Calculated properties

compound  space group  system  experiment  method  remark  result
skippenite (Bi$_{2}$Se$_{2}$Te)  -  -  -  LDA  -  electron effective mass m* 0.12 m₀
SnCuNi  Imma  at 4.5 GPa  -  PET-OMat-S (machine-learned potential)  -  cell volume per atom 14 Å3/atom
C4H6Te4  P21/c  -  -  rVV10  without LO-TO splitting  highest optical phonon frequency at Γ 3089 cm-1
5H-CrBaO$_{3}$  P-3m1  -  -  SevenNet-0 (machine-learned potential)  not the ground state  lowest optical phonon frequency at Γ (imaginary shown as negative) -69.57 cm-1
AuFeSb$_{4}$  P2/m  -  -  HSE06  -  theoretical energy gap 0.0 eV
PtSnO$_{4}$  P2/m  -  -  PBEsol  -  incompressibility 194 GPa
BaInVF6  P3m1  spins parallel  -  HSE06  -  largest atomic spin magnetic moment 1.858 μ_B
Mo2Mn  I4/mmm  on the lattice of Nb2Mn  -  r²SCAN  -  mean distance to the closest neighbouring atom 2.687 Å; average of the 14 shortest interatomic distances from the Mo site 2.901 Å
AgCr$_{3}$O$_{8}$  C2/m  -  -  TASK  -  magnetic moment 0.2 μ_B/atom
VCrRbCl$_{6}$  P-31c  -  -  PBEsol  -  theoretical energy gap 0.4 eV
C5H4O3  P21/c  at 4 GPa  C5H4O3 (P21/c) at ambient pressure: volume = 10.32 Å³/atom (293 K, diffraction)  r²SCAN+D4  -  cell volume per atom 8 Å3/atom
B$_{4}$NP$_{2}$As  Pm  -  -  PET-OMAD-S (machine-learned potential)  -  lowest optical phonon frequency at Γ (imaginary shown as negative) 176.6 cm-1
Nb8Re  I4/mmm  -  -  MACE-MPA-0 (machine-learned potential)  -  cell volume per atom 18 Å3/atom
Ag$_{6}$AsPS$_{8}$  Pm  -  -  r²SCAN  -  cell volume per atom 22 Å3/atom
Ga$_{2}$SiSe  Pmm2  -  -  r²SCAN  -  D$_{calc}$ 4.423 g/cm³; mean distance to the closest neighbouring atom 2.425 Å
W$_{4}$Ta$_{2}$C$_{3}$N$_{3}$  P3m1  -  -  PET-OMat-S (machine-learned potential)  -  elastic constant C$_{44}$ 166.7 GPa; polycrystalline Poisson's ratio ν (Hill average) 0.258; polycrystalline longitudinal sound velocity 6.381 km/s; polycrystalline shear wave velocity 3.646 km/s; θ$_{D}$^el 546.7 K